Calculated properties

| Crystal | Symmetry | System | Theory | Remark | Result | lab value |
|---|---|---|---|---|---|---|
| O4SiSn | No. 65 | - | PBEsol | - | formation energy -2.17 eV per atom | - |
| Ni2SiGe | Pmc21 | (010) surface, 5.7 Å film | PBE | - | surface energy 1.90 J/m² | - |
| Ag | No. 12 | (100)-oriented surface, 10.3 Å thick | SCC-DFTB (tight binding) | - | surface energy 1.24 J/m² | Ag (Fm-3m): mean surface energy 1.14 J/m² (crystal-vapor) |
| rock-salt OZn | - | (001)-oriented surface, 10.7 Å thick | PBEsol | - | ionization potential 5.16 eV | OZn (P63mc): ionisation energy 8 eV (approximate) |
| O4TiW | No. 65 | (010)-oriented surface, 6.9 Å thick | optB88-vdW | - | work function 5.31 eV | - |
| Ge3Si2Sn | No. 156 | (11-20)-oriented surface, 6.2-Å-thick slab passivated with hydrogen | PBE | - | electron affinity 3.42 eV | - |
| HgZnSeTe | P3m1 | (11-20) surface, 6.4 Å film | HSE06 | - | ionization potential 5.89 eV | - |
| monoclinic ClKO3 | No. 11 | (010)-oriented surface, 8.4 Å thick | BLYP | - | calculated smallest direct gap 5.288 eV | bulk ClKO3 (P21/m): band gap 8.0 eV (reflection and photoemission yield spectra) |
| tetragonal InTe2Tl | - | (100)-oriented surface, 12.6 Å thick | r2SCAN | - | surface energy 0.18 J/m² | - |
| Pt3S2Se4 | No. 12 | 2D sheet, 2 layers thick | LDA | - | ionization potential 5.22 eV | - |
| Al5GaN6 | No. 157 | (10-10)-oriented surface, 14.1 Å thick | PBE0@PBE | - | ionization potential 7.15 eV | - |
| AlAs6Ga5 | No. 156 | In-on-Ga substitution (InGa) (site 3 of 5), 1 out of 20 | PBE+D3 | doubtful: it includes the strain energy of another functional's geometry | substitution energy 0.40 eV | - |
| AgLiO6Ta2 | No. 146 | neutral Ta on the Ag site (TaAg), calculated in a cell of 40 atoms | PBEsol | doubtful: the moment doesn't fit the electron count, so bands are partly filled on this k-mesh | net spin moment of the cell 0.717 μB; largest spin moment on one atom 0.115 μB | - |
| PtSi4 | No. 125 | (101)-oriented surface, 3.6 Å thick | PBEsol | - | work function 4.40 eV | - |
| hcp Cu | P63/mmc | (0001) surface, 14.9 Å film | revPBE | - | work function 4.68 eV | Cu (Fm-3m): work function 4.48 eV |
| NiIrSi2 | Pmn21 | (100) surface, 3.4 Å film | PBEsol | - | surface energy 2.11 J/m² | - |